First-principles data

Calculations on the chalcopyrite cadmium tin diarsenide (110) surface (No. 122) (8.6 Å slab) with DFT-PBEsol yield an average distance from each atom to its closest neighbor of 2.599 angstrom, a film thickness t from the outermost nuclear positions of 7.332 angstrom and a minimum interatomic distance of 2.535 angstrom.
With r²SCAN+D3(BJ), we obtain for a nanosheet of orthorhombic Cu₂TeS₂Se₂ (No. 42) (1-layer slab) (remark: doubtful) a VBM depth below vacuum of 5.42 eV.
Calculations on a sheet of 3R-MoS2 (R3m) (2 layers) with HSE06@PBE (remark: doubtful) yield a VBM depth below vacuum of 5.61 eV. As measured, MoS2 (2H monolayer, P63/mmc) has an ionisation energy of 6.02 eV (monolayer, UPS).
With DFT (LDA), we obtain for Mn substituting for Cd (next to 4 S) in HgCd2S2Se (P3m1) (1 in 8) a highest spin moment of any atom of 4.514 μB.
With DFT-PBE, we obtain for a Fe dopant on a Mo site (Fe_Mo) (site 3 of 3) in trigonal Ti₃Mo₃Al₂C₄ (No. 156) (1/12 substitution) a length of lattice vector a of 3.023 angstrom, a cell length c of 18.57 angstrom, an average of the 3 shortest interatomic distances from the doping site of 1.989 angstrom and a relative variation of the volume per atom of -0.545 %.
Calculations on the hexagonal caesium magnesium chloride (101̄0) surface (No. 194) (12.5 Å slab) with DFT-PBEsol yield an average distance from each atom to its closest neighbor of 2.687 angstrom, a film thickness t from the outermost nuclear positions of 10.19 angstrom and a minimum interatomic distance of 2.464 angstrom.
With rev-vdW-DF2, we obtain for a Mo dopant on a Re site (Mo_Re) in tetragonal rhenium nitride tetrachloride (No. 79) (1/4 substitution) a length of lattice vector a of 8.173 angstrom, a cell length c of 4.001 angstrom, an avg. dopant–NN distance of 1.708 angstrom and a relative variation of the volume per atom of -0.611 %.
With DFT-r2SCAN, we obtain for monoclinic MgZnV₂F₁₀ (No. 5) a ΔHf of -3.23 eV per atom.
Calculations on the (100) surface of PdNi (C2/m) (8.7 Å film) with DFT-PBE yield a work function φ of 5.05 eV.
Calculations on a Cd dopant on a Na site (Cd_Na) (site 1 of 2) in tetragonal sodium octafluoroprotactinate (No. 139) (1/6 substitution) with B3LYP yield a calculated largest gap near EF of 5.534 eV, a M_tot per cell of 1 μB and a highest spin moment of any atom of 0.586 μB.
With DFT-PBE, we obtain for a neutral Zn-on-Se antisite (Zn_Se) in 2H-zinc monoselenide (36-atom simulation cell, Zn-rich chemical potentials) an E_form of 2.84 eV.
With r²SCAN+rVV10, we obtain for a neutral As-on-P antisite (As_P) (site 1 of 3) in triclinic Ga₅AlP₃As₃ (No. 1) (vs. pure elements, 36 atoms/cell) (remark: doubtful: it includes the strain energy of another functional's geometry) an E_form of 0.14 eV.